Calculated properties

* ordered Ta0.5Nb0.5VO4 (P-1): CHGNet 0.3.0 (machine-learned potential) volume per atom 11.6 Å³/atom
* CoCu (P-6m2): SevenNet-0 (machine-learned potential) volume per atom 11.4 Å³/atom
* ferroelectric LiNbO3 (R3c): PET-MAD-S 1.6 (machine-learned potential) volume per atom 10.5 Å³/atom [experiment: volume 10.63 Å³/atom (293 K, diffraction)]
* orthorhombic BaF2 (Pnma): PBE volume per atom 18.6 Å³/atom [experiment: BaF2 (Fm-3m): volume 19.86 Å³/atom (diffraction)]